Simulation summary

- orthorhombic NiCoSi2 (Pmn21): LDA density of states within about 0.2 eV of the Fermi level 0.326 states/eV per atom
- orthorhombic SiSe2 (Ibam), +0.75% biaxial strain in the (001) plane: r2SCAN+D3(BJ) hole mass (harmonic mean over directions) 1.351 m_e, energy relative to the unstrained cell 0.174 meV/atom, mean in-plane stress, positive in tension 0.188 GPa
- ilmenite-type SnMgO3 (R-3): rigid-ion Morse (force field) volume 11.5 Å³/atom
- SnPtS4 (P2/m): HSE06 theoretical smallest direct gap 1.691 eV
- BiScSb2Te6, 2D sheet, +1% biaxial strain in its plane: PBEsol energy relative to the unstrained cell 1.350 meV/atom, mean in-plane stress, positive in tension 0.685 N/m
- AlB2-type ScB2: optB86b-vdW lowest optical phonon at the zone centre (negative if imaginary) 419.9 cm⁻¹
- cubic HgCsCl3, +0.75% uniaxial strain along [110]: PBEsol+D3 volume 29.5 Å³/atom; vs observed: unstrained HgCsCl3 (Pm-3m): volume = 32.20 Å³/atom (diffraction)
- Al4PAs3 (Cm), -2.25% biaxial strain in the (001) plane: GFN1-xTB (tight binding) volume 21.0 Å³/atom
- orthorhombic Ge5Si7 (Pmm2): GFN1-xTB (tight binding) shear modulus (Hill average) 40.07 GPa, Young's modulus (Hill average) 102.7 GPa
- Ni3Cu3Sn2 (Amm2), +1.5% biaxial strain in the (001) plane: PBEsol longest distance from Sn to its first shell of neighbours 2.734 Å, strain normal to the (001) plane -1.453 %
- monoclinic FeNaO2 (C2/m): PET-OMat-S (machine-learned potential) volume 11.0 Å³/atom; vs observed: FeNaO2 (Pna21): volume = 13.60 Å³/atom (diffraction)
- In2AlSb3 (P3m1): r2SCAN shear modulus (Hill average) 25.38 GPa, Young's modulus (Hill average) 64.71 GPa, elastic constant C11 86.11 GPa, elastic constant C12 30.95 GPa, elastic constant C13 26.14 GPa
- cubic LuCs3Br6 (Fm-3m), at 1.5 GPa: r2SCAN lattice constant a 11.87 Å, density 4.179 g/cm³, mean distance to the nearest neighbour 3.052 Å, shortest distance from Lu to its first shell of neighbours 2.694 Å, longest distance from Lu to its first shell of neighbours 2.694 Å, change in volume -8.209 %
- tetragonal Ag2SrGe2 (I4/mmm): PBEsol+D3(BJ) theoretical band gap 0.00 eV
- rhombohedral AlIn3PAs3 (R3m), +1.5% biaxial strain in the (0001) plane: PET-OMat-S+D3(BJ) (machine-learned potential) volume 26.8 Å³/atom
- cubic TaPb2AlO6 (Fm-3m), on the lattice of ScPb2TaO6: PBEsol hole mass (harmonic mean over directions) 0.490 m_e
- orthorhombic ZnGeN2 (Pna21): HSE06@PBE theoretical smallest direct gap 3.266 eV; vs observed: band gap = 3.2 eV (powder, diffuse reflectance at room temperature)
- rhombohedral In2Sc2YN5 (R3m), R3m order with 12% unlike pairs: PBEsol volume 12.4 Å³/atom
- monoclinic Sn2K2Se5 (C2/c), at 1.5 GPa: r2SCAN volume 28.9 Å³/atom
- hexagonal MoCrN2 (P63/mmc), +1.2% biaxial strain in the (0001) plane: PBE volume 9.3 Å³/atom
- trigonal V2Nb4C3N3 (P3m1): PET-OMat-S (machine-learned potential) shear modulus (Hill average) 111.6 GPa, Young's modulus (Hill average) 294.1 GPa, elastic constant C11 418.6 GPa, elastic constant C12 192.8 GPa, elastic constant C13 191.9 GPa, elastic constant C33 431.9 GPa
- Al2PAs (P-4m2): LDA shear modulus (Hill average) 44.18 GPa, Young's modulus (Hill average) 112.5 GPa, elastic constant C11 151.1 GPa, elastic constant C12 35.21 GPa, elastic constant C13 62.86 GPa
- trigonal MoSi4C5 (P3m1): MACE-MPA-0 (machine-learned potential) shear modulus (Hill average) 122.2 GPa, Young's modulus (Hill average) 303.1 GPa, elastic constant C11 376.4 GPa, elastic constant C12 101.2 GPa, elastic constant C13 96.44 GPa, elastic constant C33 411.3 GPa
- orthorhombic InSc5N6 (Cmmm): PET-OMAD-S (machine-learned potential) volume 11.4 Å³/atom